Calculated properties

Compound; Symmetry; Case; Functional; Remark; Result; lab value
ScAlO3; C2/c; -; GW (G₀W₀@PBEsol); -; calculated lowest direct bandgap 6.433 eV; -
yttrium platinum bismuthide; F-43m, #216; uniaxial strain ∥ [111]: +2%; HSEsol; -; calculated energy gap 0.00 eV; -
Cu5Co3; P-6m2, #187; -; r2SCAN meta-GGA; -; atomic volume 12.4 Å3/atom; -
ordered GaAs0.8Sb0.2; Imm2, #44; (010) in-plane biaxial strain of +1.5%; PBE+D3; doubtful: the gap is so narrow that the bands may be crossed or inverted; calculated energy gap 0.12 eV; -
aluminum antimonate; P3_121, #152; -; DFT (PBE); doubtful; harmonic average of the effective mass of holes over crystal directions 5.958 m₀; -
VWO4; Cmmm, #65; at 5 GPa; LAK; -; "D(E) averaged from about 0.2 eV below to about 0.2 eV above E_F 0.209 states/eV per atom; spin polarization near E_F 72.34 %; maximum local spin moment 1.663 μB"; -
Sc2GeSb2Se7; P-3m1, #164; +1.5% biaxial strain in (0001), no Poisson relaxation; HSE06 hybrid DFT; -; calculated lowest direct bandgap 0.844 eV; -
PtAu; Imma, #74; -; PET-OMAD-S (machine-learned potential); -; atomic volume 15.9 Å3/atom; -
ordered Mg0.5Zn0.5Se; R3m, #160; +3% strain along the [0001] axis, no transverse cell relaxation; DFT (PBEsol); -; "average nearest-neighbor distance ⟨d_NN⟩ 2.500 Å; min. Mg–1NN distance 2.553 Å; distance from magnesium to the furthest atom in its first coordination sphere 2.631 Å"; -
La3Si2N3O4; I-4m2, #119; -; DFT (PBEsol); -; ΔH_f -2.33 eV/atom; -
ZrCo6Ge6; P6/mmm, #191; (0001) in-plane biaxial strain of -1.5%; PET-MAD-S 1.6 (machine-learned potential); -; atomic volume 12.6 Å3/atom; unstrained ZrCo6Ge6 (P6/mmm): volume 13.32 Å³/atom (diffraction)
Li4SrSe2I2; P4/mmm; +2% uniaxial strain along [110]; PET-OMAD-S (machine-learned potential); -; atomic volume 27.6 Å3/atom; -
Mg7SeTe6; R-3m, #166; (0001) in-plane biaxial strain of +2.4%; DFT (PBE); -; atomic volume 26.6 Å3/atom; -
copper gallium oxide; P3m1, #156; -; DFT-LDA; doubtful: it relaxed to a cell whose proportions differ from the given one's by over 8%; D(E) averaged from about 0.4 eV below to about 0.4 eV above E_F 0.368 states/eV per atom; -
Nb3Sb; Pm-3n, #223; +1.6% strain along the [001] axis, no transverse cell relaxation; PET-OMat-S (machine-learned potential); -; "E(ε) − E(0) 3.194 meV per atom; σ_uniaxial (tensile > 0) 3.343 GPa"; -
InScZnO4; R3m; -; MACE-MPA-0+D3(BJ) (machine-learned potential); -; "Hill shear modulus 49.05 GPa; Hill-averaged Young's modulus 131.7 GPa; second-order elastic constant C11 225.1 GPa; second-order elastic constant C12 138.8 GPa; second-order elastic constant C13 83.66 GPa; second-order elastic constant C33 201.9 GPa"; -